Simulation summary

DFT (PBE) gives CuGaF4 (#65) a calculated bandgap of 0.0 eV.
DFT (PBEsol) gives Pb2SbVO6 (#25) (uniaxial ε_[010] = +1%, ε_⊥ = 0) a ⟨d_NN⟩ of 2.040 angstrom, a shortest O–X distance (X in the first shell) of 1.754 angstrom and a longest O bond length in the first coordination shell of 2.132 angstrom.
PET-OMat-S (machine-learned potential) predicts that ordered Hf0.5Ti0.5O2 (#115) has a mean atomic volume of 11 Å^3/atom.
DFT (r2SCAN) gives Cu2ZnSnS4 (CZTS) (#82) an a-axis lattice constant of 5.413 angstrom, a c-axis lattice parameter of 10.82 angstrom, a crystal density of 4.604 g/cc, a ⟨d_NN⟩ of 2.322 angstrom, a shortest S–X distance (X in the first shell) of 2.300 angstrom and a longest S bond length in the first coordination shell of 2.437 angstrom. Experiment gives it a = 5.434 Å (tetragonal) and a density of 4.564 g/cm³ (kesterite, 300 K, X-ray).
DFT-LDA gives HfSiO4 (hafnium silicate) (#109) (15 GPa) a mean atomic volume of 9 Å^3/atom. In experiments on HfSiO4 (I41/amd) at ambient pressure, the volume is 10.73 Å³/atom (diffraction).
DFT (PBE) gives ordered LiTa0.5Nb0.5O3 (#146) (biaxially strained by -1.2% in the (0001) plane) a mean atomic volume of 11 Å^3/atom.
DFT (PBE) predicts that RbCaBr2I (#51) ([001] axis strained uniaxially by +2.4%) has an effective mass of electrons of 0.36 m_e.
DFT (PBEsol) predicts that SrEuMg4Sb4 (#10) has an isotropic shear modulus μ (Hill approximation) of 27.64 GPa, a VRH-averaged elastic modulus E of 67.90 GPa, a highest spin magnetic moment among all atomic sites of 6.844 μB, a ν_VRH of 0.228, a longitudinal sound velocity v_l (polycrystalline) of 4.080 km/s and an aggregate shear-wave velocity V_S of 2.421 km/s.
TPSS gives Ti2TaW3 (#156) ((0001) plane strained biaxially by +1.6%, remaining dimensions unchanged) a calculated bandgap of 0.0 eV.
GFN1-xTB (tight binding) predicts that rock-salt titanium nitride (#225) (biaxially strained by -1.5% in the (110) plane) has an E_strain of 4.320 meV atom⁻¹ and a ⟨σ_∥⟩ (tension positive) of -5.896 GPa.
DFT (PBE) gives FeCoPtNi (#47) (uniaxial ε_[010] = +2%, ε_⊥ = 0) a magnetic moment of 1.4 μB/atom. Experiment gives unstrained FeCoPtNi (alloy, Fm-3m) a saturation moment per atom of 1.452 μB (50 K, isothermal magnetization).
DFT (PBEsol) gives 3C-silicon carbide (#216) an a-axis lattice constant of 4.359 angstrom, a crystal density of 3.215 g/cc, a ⟨d_NN⟩ of 1.888 angstrom and a minimum Si–neighbor distance d_min of 1.888 angstrom. When it is measured, a = 4.358 Å (β) and the density is 3.21 g/cm³ (3C).
r2SCAN+SOC gives rock-salt germanium selenide (remark: doubtful: the gap is so narrow that the bands may be crossed or inverted) a calculated lowest direct bandgap of 0.027 eV. Experimentally, GeSe (orthorhombic layered, Pnma) has a smallest direct gap of 1.21 eV (300 K, photoreflectance).
DFT-LDA gives Ru3Ni (Pmmm) a calculated bandgap of 0.0 eV.
vdW-DF-cx+U predicts that YGdV2O6 (#123) (keeping the LaGdV2O6 lattice) (remark: doubtful) has a magnetic moment of 0.9 μB/atom.
WC gives Fe2Pt3PdNi2 (Pmm2) (on the lattice of Fe2Co3PdNi2) a magnetic moment of 1.1 μB/atom.